Computed values

According to PBE+D3(BJ), 1T-tantalum(IV) selenide (#164) has a mass density of 8.938 g/cm3, a nearest-neighbor distance averaged over all atoms of 2.594 angstrom, a cell parameter a of 3.439 angstrom, a c-axis lattice parameter of 6.147 angstrom and a minimum distance from Ta to any other atom of 2.594 angstrom. In experiments on it, the density is 8.569 g/cm³ (1T) and a = 3.475, c = 6.278 Å (powder XRD). According to DFT (r2SCAN), cubic Sc4ZnMgO8 (#216) (uniaxial [001] strain of -1.2%) has a mass density of 3.949 g/cm3, a nearest-neighbor distance averaged over all atoms of 2.046 angstrom, a min. Sc–1NN distance of 2.103 angstrom, a longest Sc bond length in the first coordination shell of 2.122 angstrom and a mean transverse strain ε_trans of 0.404 %.